Computed values

PET-OMat-S (machine-learned potential) predicts that hexagonal Co6TaW (P-6m2) has a C44 of 109.2 GPa, a Poisson's ratio (Hill) of 0.281, a v_L (polycrystal) of 5.670 km/s, a polycrystalline transverse sound velocity of 3.127 km/s and a Debye temperature from elastic wave velocities of 456.4 K.
SevenNet-0 (machine-learned potential) gives trigonal CN2Ta2V (P3m1) a C44 of 50.46 GPa, a Poisson's ratio (Hill) of 0.348, a v_L (polycrystal) of 5.801 km/s, a polycrystalline transverse sound velocity of 2.798 km/s and a Debye temperature from elastic wave velocities of 425.6 K.
EAM (force field) predicts that PtCuAl3 (P3m1) (remark: doubtful: it relaxed to a cell whose proportions differ from the given one's by over 8%) has a C44 of 21.78 GPa, a Poisson's ratio (Hill) of 0.431, a v_L (polycrystal) of 3.817 km/s, a polycrystalline transverse sound velocity of 1.329 km/s and a Debye temperature from elastic wave velocities of 179.3 K.
PET-OMAD-S (machine-learned potential) predicts that chalcopyrite copper gallium ditelluride (I-42d) has a C44 of 30.81 GPa, a maximum zone-centre vibrational frequency of the computational cell of 201.5 cm-1, a Poisson's ratio (Hill) of 0.315, a v_L (polycrystal) of 3.724 km/s, a polycrystalline transverse sound velocity of 1.935 km/s and a Debye temperature from elastic wave velocities of 215.1 K. When CuGaTe2 (I-42d) is measured, the longitudinal speed of sound is 3.817 km/s, the transverse speed of sound is 2.072 km/s and the Debye temperature is 183 K (chalcopyrite).
PET-OMAD-S (machine-learned potential) predicts that anatase (titanium(IV) oxide) has a C44 of 38.41 GPa, a Poisson's ratio (Hill) of 0.370, a v_L (polycrystal) of 8.191 km/s, a polycrystalline transverse sound velocity of 3.716 km/s and a Debye temperature from elastic wave velocities of 556.0 K. When TiO2 (rutile, P42/mnm) is measured, the Poisson's ratio is 0.278, the longitudinal speed of sound is 9.26 km/s (polycrystal, Hill average from single-crystal data), the transverse speed of sound is 5.4 km/s (single crystal) and the Debye temperature is 752 K (350 to 700 K, calorimetric, average from high-temperature heat capacity, heat capacity Debye fit).
MACE-MPA-0+D3(BJ) (machine-learned potential) predicts that tetragonal Al3BN2P2 (P-4m2) has a C44 of 96.59 GPa, a Poisson's ratio (Hill) of 0.273, an empirically estimated Vickers hardness of 10.83 GPa, a v_L (polycrystal) of 8.797 km/s, a polycrystalline transverse sound velocity of 4.918 km/s and a Debye temperature from elastic wave velocities of 698.2 K.
DFT (PBEsol) gives L12 scandium trialuminide (pressurized to 20 GPa) a C44 of 128.8 GPa, a Poisson's ratio (Hill) of 0.215, a v_L (polycrystal) of 9.407 km/s, a polycrystalline transverse sound velocity of 5.667 km/s and a Debye temperature from elastic wave velocities of 766.6 K. Experimentally, ScAl3 (Pm-3m) at ambient pressure has a Poisson's ratio of 0.201.
PET-OMAD-S (machine-learned potential) gives AlB2-type LuB2 (P6/mmm) a C44 of 148.6 GPa, a Poisson's ratio (Hill) of 0.197, a v_L (polycrystal) of 5.998 km/s, a polycrystalline transverse sound velocity of 3.684 km/s and a Debye temperature from elastic wave velocities of 545.5 K.
MACE-MPA-0 (machine-learned potential) gives tetragonal NbTaW2 (P4/mmm) a C44 of 69.95 GPa, a Poisson's ratio (Hill) of 0.355, a v_L (polycrystal) of 5.102 km/s, a polycrystalline transverse sound velocity of 2.421 km/s and a Debye temperature from elastic wave velocities of 314.8 K.
DFT (PBEsol) gives cubic MgNiP (F-43m) a C44 of 37.56 GPa, a Poisson's ratio (Hill) of 0.344, a v_L (polycrystal) of 6.219 km/s, a polycrystalline transverse sound velocity of 3.033 km/s and a Debye temperature from elastic wave velocities of 418.6 K.
DFT (PBEsol) gives HT-lithium cobaltate (pressurized to 5 GPa) a C44 of 76.87 GPa, a Poisson's ratio (Hill) of 0.265, a v_L (polycrystal) of 7.755 km/s, a polycrystalline transverse sound velocity of 4.388 km/s and a Debye temperature from elastic wave velocities of 737.1 K. Experimentally, LiCoO2 (R-3m) has a longitudinal speed of sound of 6.96 km/s (roughly, at 95% of full density, by pulse-echo ultrasound, on a textured polycrystal) and a transverse speed of sound of 4.09 km/s (roughly, at 95% of full density, by pulse-echo ultrasound, on a textured polycrystal). Experimentally, LiCoO2 (R-3m) at ambient pressure has a Poisson's ratio of 0.24 (pulse-echo ultrasound).
PET-OMat-S (machine-learned potential) gives hexagonal tantalum diboride a C44 of 223.7 GPa, a Poisson's ratio (Hill) of 0.221, a v_L (polycrystal) of 6.781 km/s, a polycrystalline transverse sound velocity of 4.058 km/s and a Debye temperature from elastic wave velocities of 637.7 K. When TaB2 (P6/mmm) is measured, the Debye temperature is 452 K (calorimetric, low temperature, acoustic modes only convention, low-temperature heat capacity).